First-principles data

[PBEsol] NiFe₅Mn₂ [Amm2, #38]: average volume per atom = 10.7 Å3/atom
[PBE] GeSi₂O₆ [C222, #21]: average volume per atom = 14.9 Å3/atom
[PET-OMat-S (machine-learned potential)] Au₄Co₂Fe [R3̄m, #166]: average volume per atom = 15.4 Å3/atom
[PET-OMat-S (machine-learned potential)] Ga₂YLaO₆ [P4/mmm, #123], at 3 GPa: average volume per atom = 11.5 Å3/atom
[PBEsol] cubic perovskite ZrBaO₃: average volume per atom = 14.7 Å3/atom [experiment: volume 14.73 Å³/atom (diffraction)]
[PET-OMAD-S (machine-learned potential)] In₃LiAs₂Se₂ [P4̄m2, #115]: average volume per atom = 27.0 Å3/atom
[PBE] ordered Mg₀.₂₅Cd₀.₅Zn₀.₁₂₅Hg₀.₁₂₅Te [Imm2, #44], -1% biaxial strain in the (001) plane: average volume per atom = 34.7 Å3/atom
[LDA] NaMoSe3 [Pm-3m]: average volume per atom = 23.7 Å3/atom
[PBE] chalcostibite CuSbS2 [Pnma], +1.6% biaxial strain in the (001) plane: average volume per atom = 21.7 Å3/atom [experiment: unstrained CuSbS2 (Pnma): volume 20.70 Å³/atom (diffraction)]
[MACE-MPA-0 (machine-learned potential)] CsCl-type HgLa: average volume per atom = 30.1 Å3/atom [experiment: volume 28.85 Å³/atom (diffraction)]
[LDA] ordered Sn₀.₂Si₀.₈C [R3m, #160], +1.2% biaxial strain in the (10-10) plane: average volume per atom = 11.5 Å3/atom
[SCAN] Al₃Ga₄PAs₆ [R3m, #160], at 6 GPa: average volume per atom = 20.9 Å3/atom
[SevenNet-l3i5 (machine-learned potential)] Mn2HfTiO6 [R3], -0.5% biaxial strain in the (0001) plane: average volume per atom = 11.6 Å3/atom
[PBE] RuCoNi2 [C2/m]: average volume per atom = 11.5 Å3/atom
[rev-vdW-DF2] cooperite (PtS), +1.5% biaxial strain in the (100) plane: average volume per atom = 19.2 Å3/atom [experiment: unstrained PtS (P42/mmc): volume 18.36 Å³/atom (diffraction)]
[rev-vdW-DF2] GeBiSb₃Te₇ [P3m1, #156]: average volume per atom = 32.0 Å3/atom